Task: estimate the DFT (r2SCAN) result for zircon scandium orthovanadate ((110) plane strained biaxially by +3%).
Answer: atomic volume 12.1 Å³/atom
Experimentally, unstrained ScVO4 (I41/amd) has a volume of 11.79 Å³/atom (296 K, diffraction).

Q: What does DFT (PBEsol) give for Sc6PtAl2 in P-62m?
A: The atomic volume is 20.9 Å³/atom.

Q: What does hybrid DFT (HSE06) give for AgAlSe2 (silver aluminium diselenide) in No. 33?
A: The average electron effective mass is 0.17 m_e.

Task: estimate the DFT (r2SCAN) result for Co3PtNi2 in No. 10.
Answer: isotropic aggregate V_P 5.409 km s⁻¹, speed of sound (shear waves, polycrystal) 2.765 km s⁻¹ and Debye temperature from elastic wave velocities 406.7 K

Task: estimate the DFT (PBEsol) result for Ni7Ag in No. 42.
Answer: atomic volume 11.2 Å³/atom

Q: What does DFT (PBEsol) give for FePt5 in No. 12 ((100) plane strained biaxially by -2%)?
A: The maximum distance from Fe to its first-shell neighbors is 2.727 Å and the ε_⊥ (normal to the (100) plane) is 2.444 %.

Task: estimate the DFT (PBEsol) result for ScHf2NbC4 in P2/m.
Answer: formation enthalpy -0.85 eV per atom

Q: What does rev-vdW-DF2 give for BaTaP2 in R-3m?
A: The electronic DOS in a window of about ±0.2 eV centered on the Fermi energy is 0.604 states/eV per atom and the average band velocity magnitude at E_F is 4.091 10⁵ m/s.

Q: What does PBEsol+SOC give for Mo6AlSi in No. 123?
A: The theoretical bandgap energy is 0.00 eV.

Task: estimate the PET-OMat-S (machine-learned potential) result for WPd12 in No. 204.
Answer: compression modulus 157 GPa

Task: estimate the r2SCAN+D3(BJ) result for C16H10HgN4O2 in P-1 (at 4 GPa).
Answer: average electron effective mass 0.62 m_e

Q: What does HSE06+D3 give for C2H6Zn in P21/c (at 2 GPa)?
A: The maximum distance from H to its first-shell neighbors is 1.093 Å and the relative volume change is -15.49 %.

Task: estimate the DFT (PBEsol) result for Sc3Ag2In in No. 123.
Answer: crystal density 6.390 g/cm3, mean nearest-neighbour distance 2.943 Å, unit cell dimension a 3.400 Å, unit cell dimension c 10.46 Å and mean bond length between the Ag site and its 14 nearest neighbours 3.141 Å

Task: estimate the OFR2 result for TaTiSi in No. 189.
Answer: formation enthalpy -0.62 eV per atom

Q: What does rSCAN give for SC16 gallium monoarsenide (uniaxial strain ∥ [111]: -4.5%, transverse dimensions constant)?
A: The theoretical bandgap energy is 0.00 eV.
In the lab, unstrained GaAs (zincblende, F-43m) shows a band gap of 1.43 eV.

Task: estimate the DFT (r2SCAN) result for Sc2Mn2Ga2C in No. 12 ((001) plane strained biaxially by -1.6%).
Answer: unit cell dimension a 10.24 Å, unit-cell parameter b 3.258 Å, unit cell dimension c 7.025 Å, crystal density 5.896 g/cm3, mean nearest-neighbour distance 2.134 Å and shortest Mn nearest-neighbour distance 1.818 Å